Computed values

With r²SCAN+D3(BJ)-ATM, we obtain for a free-standing 2D crystal of sodium hexachloroniobate(V) (NaNbCl6) (both in-plane lattice constants changed by +1.5%) an electron affinity of 5.4 eV. With DFT (PBE), we obtain for CrFeBAs in Pmn21 a DOS within ~0.2 eV of E_F of 0.818 states/eV per atom, a spin polarisation in the vicinity of the Fermi level of -28.54 % and a largest on-site spin moment of 1.231 Bohr magnetons. With PET-OMat-S (machine-learned potential), we obtain for MnRhNiGe in F-43m (remark: without LO-TO splitting) an ω_max(Γ) of 226 cm-1. Calculations on ordered Ge0.5Sn0.5S in Pma2 with rev-vdW-DF2 yield an orientationally averaged effective hole mass (harmonic average) of 0.235 m_0. Calculations on iron palladium (FePd) in P-6m2 with PBE+D2 yield a volume per atom of 13 Å³ per atom. With r²SCAN+rVV10, we obtain for ordered W0.25Mo0.75Se2 in Pmm2 (remark: doubtful) a CBM effective mass of 0.89 m_0. With DFT (PBEsol), we obtain for titanium trialuminide (TiAl3) in Pm-3m (at the lattice parameters of HfAl3) a DOS within ~0.2 eV of E_F of 0.629 states/eV per atom, a shear modulus (VRH average) of 55.08 GPa, a polycrystalline Young's modulus (Hill) of 134.2 GPa, a second-order elastic constant C11 of 146.4 GPa, a second-order elastic constant C12 of 45.66 GPa and a second-order elastic constant C44 of 58.46 GPa. Measurements on unstrained TiAl3 (tI8, I4/mmm) find a shear modulus of 93 GPa (polycrystal, average of single-crystal constants). Measurements on unstrained TiAl3 (I4/mmm) find a Young's modulus of 215 GPa. Calculations on double perovskite Ba2NiMoO6 in Fm-3m with vdW-DF-cx (remark: not the ground state) yield a largest on-site spin moment of 1.551 Bohr magnetons. Experiment gives it an ordered moment of 2.04 μB (for Ni, by neutron diffraction, on a powder). With DFT (LDA), we obtain for SrHfCu10 in P6/mmm a bulk modulus B_0 of 148 GPa. Calculations on ditantalum pentoxide (Ta2O5) in Cmmm (under biaxial strain of -0.5% in the (010) plane) with DFT (PBEsol) yield a volume per atom of 14 Å³ per atom. In experiments on unstrained Ta2O5 (Pmmm), the volume is 12.73 Å³/atom (diffraction). With DFT (LDA), we obtain for CdScAlTe4 in I-4 (at the lattice parameters of CdAlGaTe4) a calculated energy band gap of 1.0 eV. With HSEsol, we obtain for Ti2Cl3I3 in Pm (+2.25% uniaxial strain along [010]) a largest on-site spin moment of 0.001 Bohr magnetons. With DFT (PBEsol), we obtain for ordered Sn0.5GeSi1.5N4 in Pm (at p = 5 GPa) a calculated minimum direct band gap of 2.596 eV. Calculations on magnesium monoxide (MgO) in Fm-3m with DFT (PBEsol) yield a bulk modulus B_0 of 161 GPa. Experimentally, MgO (Fm-3m) has a bulk modulus of 162 GPa (halite). Calculations on ordered ZnS0.5Se0.5 in P63mc (under biaxial strain of +2% in the (0001) plane) with PET-OMat-S (machine-learned potential) yield an E_strain of 6.996 meV atom⁻¹ and a half-trace of the in-plane stress tensor (compression negative) of 2.469 GPa. Calculations on dibismuth tetroxide (BiO2) in P42/mnm (+2.4% uniaxial strain parallel to [001]) with PET-OMat-S (machine-learned potential) yield a volume per atom of 16 Å³ per atom. Experimentally, unstrained BiO2 (P21/m) has a volume of 23.80 Å³/atom (298 K, diffraction). Calculations on ZnSiO3 in Imm2 (-1% uniaxial strain along [010]) with PET-OMAD-S (machine-learned potential) yield a volume per atom of 9 Å³ per atom. When unstrained ZnSiO3 (C2/c) is measured, the volume is 11.05 Å³/atom (diffraction). Calculations on NaBaIn2GaP4 in P-42m (-3% uniaxial strain parallel to [001]) with PET-MAD-S 1.6 (machine-learned potential) yield an E_strain of 2.694 meV atom⁻¹ and a uniaxial stress σ (positive in tension) of -0.997 GPa. Calculations on VCo3GeSi3 in R3 with DFT (PBE) yield a volume per atom of 12 Å³ per atom. Calculations on ordered Sn0.75Ge0.25O2 in Immm (+1.5% uniaxial strain parallel to [010]) with HSE06@PBE yield a calculated minimum direct band gap of 2.289 eV. Calculations on Sc2AlBiO6 in R3 (under biaxial strain of -2% in the (0001) plane) with DFT (PBEsol) yield a lattice strain Δd/d_0 of the (0001) planes of 1.897 %. Calculations on Cu3TaSe2S2 in Cmm2 (+2% biaxial strain parallel to (001), zero out-of-plane strain) with MS2 yield a calculated minimum direct band gap of 2.186 eV. Calculations on dicobalt silicate (Co2SiO4) in Fd-3m (+3% biaxial strain parallel to (001), zero out-of-plane strain) with DFT (PBE) yield a nearest-neighbor distance averaged over all atoms of 1.804 Å, a shortest Si–X distance (X in the first shell) of 1.682 Å and a d_max from Si to its first coordination shell of 1.682 Å. With DFT (PBEsol), we obtain for hcp copper (under biaxial strain of +0.8% in the (0001) plane) a volume per atom of 11 Å³ per atom. Experiment gives unstrained Cu (Fm-3m) a volume of 11.81 Å³/atom (diffraction).